crystal & space group & experiment & theory & remark & atomic volume [Å³/atom] \\
\hline
post-perovskite MgGeO3 & Cmcm & MgGeO3 (C2/c): volume 10.88 Å³/atom (293 K, diffraction) & GGA-PBEsol & - & 9 \\
TiV5Cr2 intermetallic & I4/mmm & - & HISS & - & 13 \\
CaPd2Sn intermetallic & P6_3/mmc & - & r²SCAN & - & 21 \\
Pd3Sn4 intermetallic & R-3m & - & GGA-PBEsol & - & 21 \\
MgCd2S2Se & Cm & - & MACE-MPA-0 (machine-learned potential) & - & 27 \\
ZrTi6Sn4 intermetallic & R-3m & - & PET-OMAD-S (machine-learned potential) & - & 19 \\
HoAuPb & F-43m & volume 25.27 Å³/atom (diffraction) & PET-OMat-S (machine-learned potential) & - & 26 \\
Ca2Au2Cu intermetallic & Immm & - & AM05 & doubtful: it relaxed to a cell whose proportions differ from the given one's by over 8% & 22 \\
La2CoRh3Pt6 & C2/m & - & r²SCAN & not the ground state & 18 \\
Pb2CdSe2Te & Immm & - & MACE-MPA-0 (machine-learned potential) & - & 30 \\
Mn2Si3Ge & Amm2 & - & GGA-PBEsol & - & 12 \\
Hf2CoAu & P21/m & - & r²SCAN & - & 18 \\
HfSi3Ge3C7 & Cm & - & GGA-PBEsol & - & 12 \\
Sr2Te3Se3 & Cm & - & r2SCAN+rVV10 & - & 29 \\
FeOsIn6 intermetallic & Pmn2_1 & - & PET-OMat-S (machine-learned potential) & - & 22 \\
TaTiNb2Zn12 intermetallic & I4/mmm & - & SevenNet-0 (machine-learned potential) & - & 15 \\
Zr3MoV2Si3 & Amm2 & - & r²SCAN & - & 17 \\
AgSbTe2 & C2/m & AgSbTe2 (P4/mmm): volume 27.91 Å³/atom (293 K, diffraction) & GAM & - & 32 \\
Y8CoIr3Pd2 & Pm & - & HSE & - & 23 \\
Cu4C4N4SeS3 & R3m & - & r²SCAN & - & 18 \\
Rb2VF5 & Immm & - & CHGNet 0.3.0 (machine-learned potential) & - & 19 \\
MnAgIn2Se3S & Cm & - & MACE-MPA-0 (machine-learned potential) & - & 28 \\
A15 V3Ge & Pm-3n & volume 13.65 Å³/atom (diffraction) & PET-OMat-S (machine-learned potential) & - & 14 \\
ordered Ba0.5Sr0.5Al2Ge2 & Cmmm & - & r²SCAN & doubtful: it relaxed to a cell whose proportions differ from the given one's by over 8% & 23 \\